DFT results

crystal, symmetry, case, functional, remark, result, measured
Sr3Mg4La, P4/mmm, -, GGA-PBEsol, -, atomic volume 33.7 Å3/atom, -
triclinic BiSb5Se4S2Te3, P1, -, HSE06+D3, -, calculated energy gap 1.15 eV, -
Rh2Sn3, P63/mmc, "(11-20) surface, 8.3 Å film", HSE, -, work function φ 4.48 eV, -
cubic Mn2FeAs, F-43m, "neutral V(Mn) (next to 4 As and 4 Mn), 32-site supercell", r²SCAN, "doubtful: the cells may be in different spin or electronic states, so their differences needn't come from the stated change", density of states within about 0.4 eV of the Fermi energy 0.592 states/eV per atom; spin polarization near the Fermi level -15.79 %; net spin magnetisation per cell 60.86 μ_B; max. atomic spin moment m_s 3.514 μ_B, -
trigonal Al6PAs3Sb2, P3m1, "neutral V(Al) (site 5 of 6), 48-atom supercell, referenced to the pure elements", GGA-PBEsol, doubtful, formation enthalpy 2.82 eV, -
trigonal Ru3Ir, P3m1, "Pt(Ir) (site 2 of 3), dopant: Pt, 11.1%", DFT-LDA, "doubtful: the k-mesh, or the interpolation on it, may be too coarse", density of states within about 0.4 eV of the Fermi energy 0.847 states/eV per atom, -
tetragonal SrSiAs2, I-42d, -, GGA-PBEsol, doubtful, ⟨ε_∞⟩ 11.70; long-wavelength index of refraction (isotropic average) 3.421, -
rhombohedral PbSnSe2, R3m, "two-dimensional structure, 2 ML", rVV10, doubtful, work function φ 5.53 eV, -
rhombohedral AgSb2Te4, R-3m, "two-dimensional structure, 2 ML", optB88-vdW, -, work function φ 5.05 eV, -
rhombohedral SrNiCu2, R3m, -, BEEF-vdW, -, density of states within about 0.4 eV of the Fermi energy 0.508 states/eV per atom, -
orthorhombic IrCo5Al6(010) slab, Cmmm, 6.1-Å-thick slab, r²SCAN, -, ⟨d_NN⟩ 2.438 angstrom; slab thickness between the outermost nuclei 4.244 angstrom; closest atom–atom distance 2.384 angstrom, -
YZr2N3, I4/mmm, "(001) surface, 7.0 Å film", DFT-LDA, doubtful: it includes the strain energy of another functional's geometry, γ_surf 1.99 J m⁻², -
triclinic Ti2NiAs, P-1, "Pb(As), 1-in-8 replacement", DFT-LDA, doubtful: it includes the strain energy of another functional's geometry, substitutional energy 3.04 eV, -
tetragonal YRu4P2(001) slab, P4_2/mnm, 3.7-Å-thick slab, HSE, doubtful: it includes the strain energy of another functional's geometry, γ_surf 2.26 J m⁻², -
NdCuGa3, I4mm, -, GGA-PBEsol, -, atomic volume 18.1 Å3/atom, "volume 18.29 Å³/atom (200 K, diffraction)"
SrHOI, P63mc, "neutral O interstitial, 32-atom cell, from the pure elements", vdW-DF-C09, doubtful: it includes the strain energy of another functional's geometry, formation enthalpy 0.04 eV, -